{"compound": "Al4NPAs2", "space_group": "I-4, #82", "method": "HSE06 hybrid DFT", "calculated smallest direct gap [eV]": 1.665}
{"compound": "GeSnO3", "space_group": "Pm-3m, #221", "method": "DFT (PBE)", "bulk modulus [GPa]": 153}
{"compound": "BaSr2MgGe2O8", "space_group": "P-3m1, #164", "system": "-4.5% biaxial strain parallel to (0001), zero out-of-plane strain", "method": "PBE+D3(BJ)", "calculated band gap [eV]": 3.91}
{"compound": "W2Se3S", "system": "sheet", "method": "DFT (PBEsol)", "calculated smallest direct gap [eV]": 1.693}
{"compound": "GaBNP", "space_group": "P3m1", "system": "at 0.5 GPa", "method": "rev-vdW-DF2", "lattice constant a [Å]": 2.591, "lattice constant c [Å]": 9.050, "density [g/cm³]": 3.961, "mean distance to the nearest neighbour [Å]": 2.044, "shortest distance from P to its first shell of neighbours [Å]": 2.591, "longest distance from P to its first shell of neighbours [Å]": 2.763}
{"compound": "AsTaBr8", "space_group": "P2/m", "system": "on the lattice of SbTaBr8", "method": "PBE+D3(BJ)", "lowest optical phonon at the zone centre (negative if imaginary) [cm⁻¹]": -72.55}
{"compound": "Mn3Pt", "space_group": "P-4m2, #115", "system": "ε_biax = -0.75% in the (001) plane", "method": "r2SCAN meta-GGA", "calculated band gap [eV]": 0.00, "expt.": "unstrained Mn3Pt (cubic L1_2, Pm-3m): band gap 0 eV (metallic, no gap)"}
{"compound": "CeRuPO", "space_group": "P4/nmm", "system": "at 5 GPa", "method": "DFT-LDA", "volume [Å³ per atom]": 14.7}
{"compound": "Pt3Ag", "space_group": "Pm-3m", "system": "on the lattice of Pt3Zn", "method": "WC+SOC", "mean Fermi velocity [10⁵ m/s]": 4.043}
{"compound": "ZrSnO4", "space_group": "P-3m1", "system": "-1.5% biaxial strain in the (0001) plane", "method": "PET-OMat-S+D3(BJ) (machine-learned potential)", "volume [Å³ per atom]": 13.6}
{"compound": "AgPd6AuSn4", "space_group": "P-3m1, #164", "system": "under 1.5 GPa pressure", "method": "DFT (PBEsol)", "remark": "doubtful", "density of states within about 0.4 eV of the Fermi level [states/eV per atom]": 0.373}
{"compound": "ordered Mg0.5Hg0.5Se", "space_group": "P3m1, #156", "method": "HSE06 hybrid DFT", "calculated band gap [eV]": 1.19}
{"compound": "ordered NiGe0.5Si0.5", "space_group": "P21/m, #11", "system": "+1.2% uniaxial deformation along [100]", "method": "DFT (PBE)", "density of states within about 0.2 eV of the Fermi level [states/eV per atom]": 0.297}
{"compound": "hexagonal MoSi2", "system": "+1.6% uniaxial deformation along [1-100]", "method": "PET-OMAD-S (machine-learned potential)", "energy relative to the unstrained cell [meV/atom]": 3.386, "uniaxial stress, positive in tension [GPa]": 5.010}
{"compound": "Ruddlesden–Popper KLaTiO4", "system": "ε_biax = +2% in the (001) plane", "method": "DFT (PBEsol)", "volume [Å³ per atom]": 14.2, "expt.": "unstrained KLaTiO4 (P4/nmm): volume 14.20 Å³/atom (298 K, diffraction)"}
{"compound": "Y2ScInN4", "space_group": "R-3m, #166", "system": "+3% biaxial strain parallel to (10-10), zero out-of-plane strain", "method": "DFT (PBE)", "mean distance to the nearest neighbour [Å]": 2.385, "shortest distance from N to its first shell of neighbours [Å]": 2.354, "longest distance from N to its first shell of neighbours [Å]": 2.477}
{"compound": "BiSb5Te9", "system": "2D form", "method": "MS2", "ionization potential [eV]": 5.17}
{"compound": "Hf3Ge3N8", "space_group": "R3", "method": "PET-MAD-S 1.6 (machine-learned potential)", "bulk modulus [GPa]": 157}
{"compound": "ordered EuGa0.5Al1.5", "space_group": "R-3m, #166", "method": "DFT (PBEsol)", "remark": "doubtful", "density of states within about 0.2 eV of the Fermi level [states/eV per atom]": 1.191, "spin polarisation near the Fermi level [%]": 64.34}
{"compound": "MoSTe", "space_group": "P3m1", "method": "PBE+D3(BJ)", "density of states within about 0.4 eV of the Fermi level [states/eV per atom]": 0.114}
{"compound": "B2NP", "space_group": "P3m1, #156", "method": "GFN1-xTB (tight binding)", "hole mass (harmonic mean over directions) [m_e]": 0.366, "shear modulus (Hill average) [GPa]": 174.3, "Young's modulus (Hill average) [GPa]": 412.7, "elastic constant C11 [GPa]": 435.3, "elastic constant C12 [GPa]": 85.15}
{"compound": "hexagonal La2O2S", "system": "-2.4% uniaxial deformation along [0001]", "method": "MACE-MPA-0 (machine-learned potential)", "energy relative to the unstrained cell [meV/atom]": 4.386, "uniaxial stress, positive in tension [GPa]": -2.870}
{"compound": "Ag2HgSiTe4", "space_group": "I-42m, #121", "method": "DFT (PBEsol)", "shear modulus (Hill average) [GPa]": 14.69, "Young's modulus (Hill average) [GPa]": 40.03, "elastic constant C11 [GPa]": 61.00, "elastic constant C12 [GPa]": 41.20, "elastic constant C13 [GPa]": 43.26, "elastic constant C33 [GPa]": 58.89}
{"compound": "CsBrF6", "space_group": "R-3, #148", "method": "TPSS", "calculated band gap [eV]": 4.20}